GGA-PBE predicts that the (001) surface of rock-salt PbSe in Fm-3m (15.5 Å film) has a calculated bandgap energy of 0.76 eV. As measured, bulk PbSe (Fm-3m) has a band gap of 0.27 eV (powder, diffuse reflectance).
GGA-PBEsol predicts that the Ge_i[0] defect in Ge2SiN4 in Cc, No. 9 (supercell size: 28 atoms, reference: pure elements) has a ΔEf of 7.79 eV.